Simulation summary

post-perovskite MgGeO3 (Cmcm), atoms: as cut | G0W0 from r²SCAN | computed band gap by G0W0: 5.65 eV [observed: MgGeO3 (Pbca): optical gap 5.68 eV (polycrystal, 295 K, diffuse reflectance)]
TlScTiO4 (P4/nmm) | G0W0 from r²SCAN | computed band gap by G0W0: 3.20 eV
Al2 Ge2 O7 (P2_1/c, #14) | G0W0 from r²SCAN | computed band gap by G0W0: 6.76 eV
Bi1 Se2 (C2/m, #12) | G0W0 from r²SCAN | computed band gap by G0W0: 1.13 eV
Cd4 Te5 Zn1 (R3m, #160) | G0W0 from r²SCAN | computed band gap by G0W0: 1.78 eV [observed: Cd0.8Zn0.2Te (alloy, F-43m): optical gap 1.57 eV (300 K, transmission cut-on energy, optical transmission)]
Bi2 O6 S1 (C2/c, #15), atoms: as cut | G0W0 from r²SCAN | computed band gap by G0W0: 4.57 eV
K2PtTe2 (Immm) | G0W0 from r²SCAN | computed band gap by G0W0: 1.91 eV
GaS (R-3m) | G0W0 from r²SCAN | computed band gap by G0W0: 2.73 eV [observed: GaS (3-layer polytype, R-3m): band gap 2.55 eV (film, room-temperature photoluminescence)]
Ba3SrMg2Si4O14 (Cm) | G0W0 from r²SCAN | computed band gap by G0W0: 7.56 eV
O3 Sn2 Sr1 (Pcca, #54) | G0W0 from r²SCAN | computed band gap by G0W0: 3.74 eV
As1 O4 V1 (Pbcn, #60) | G0W0 from r²SCAN | computed band gap by G0W0: 4.45 eV
CaAg2Se2 (P-3m1), atoms: as cut | G0W0 from r²SCAN | computed band gap by G0W0: 1.67 eV
Mg2CdTe3 (Cc) | G0W0 from r²SCAN | computed band gap by G0W0: 3.26 eV
Be1 O3 Zn2 (Cmc2_1, #36) | G0W0 from r²SCAN | computed band gap by G0W0: 4.67 eV
AsPO4 (Pnma) | G0W0 from r²SCAN | computed band gap by G0W0: 7.86 eV
Ge1 O5 Sn1 Sr1 (P-1, #2) | G0W0 from r²SCAN | computed band gap by G0W0: 5.23 eV
Mg1 Te3 Zn2 (Cc, #9) | G0W0 from r²SCAN | computed band gap by G0W0: 2.92 eV
O6 Si2 Zr1 (C2/c, #15) | G0W0 from r²SCAN | computed band gap by G0W0: 8.28 eV
Al1 Te2 Tl1 (I4/mcm, #140) | G0W0 from r²SCAN | computed band gap by G0W0: 1.42 eV
Al1 Ga7 P8 (F-43m, #216) | G0W0 from r²SCAN | computed band gap by G0W0: 2.40 eV
Hg1 P2 (P6_3/mmc, #194) | G0W0 from r²SCAN | computed band gap by G0W0: 0.82 eV
Sr2O(CN2) (R-3m) | G0W0 from r²SCAN | computed band gap by G0W0: 5.88 eV
Sc(SeO3)Cl (Pnma) | G0W0 from r²SCAN | computed band gap by G0W0: 6.62 eV
Mg1 O6 Sr2 W1 (P2_1/c, #14) | G0W0 from r²SCAN | computed band gap by G0W0: 5.11 eV [observed: Mg1 O6 Sr2 W1 (I4/m): optical gap 3.6 eV (at room temperature, from the onset of optical absorption)]
scheelite-type SrMoO4 (I4_1/a, #88) | G0W0 from r²SCAN | computed band gap by G0W0: 6.18 eV
Ho3ScO6 (R-3) | G0W0 from r²SCAN (remark: 4f levels left out) | computed band gap by G0W0: 6.71 eV
Ga2 O7 Si2 (P2_1/c, #14) | G0W0 from r²SCAN | computed band gap by G0W0: 7.11 eV
beta-PbO (Pbcm, #57) | G0W0 from r²SCAN | computed band gap by G0W0: 3.08 eV [observed: band gap 2.7 eV (at an unstated temperature)]
NaPrF4 (P1) | G0W0 from r²SCAN (remark: 4f levels left out) | computed band gap by G0W0: 11.72 eV
Hg1 Mg3 Te4 (P-43m, #215), against: ZnTe | G0W0 from r²SCAN | computed band gap by G0W0: 2.49 eV
InGa2AlO6 (Pna21) | G0W0 from r²SCAN | computed band gap by G0W0: 4.97 eV
F6 Pd1 Zn1 (R-3, #148) | G0W0 from r²SCAN | computed band gap by G0W0: 4.63 eV